First-principles data

- Ta (space group Im-3m): DFT (PBEsol) volume per atom 18 Å^3/atom; vs measured: volume = 18.06 Å³/atom (diffraction)
- NaLiNbO2 (space group P3m1), at 5 GPa: MACE-MPA-0 (machine-learned potential) volume per atom 13 Å^3/atom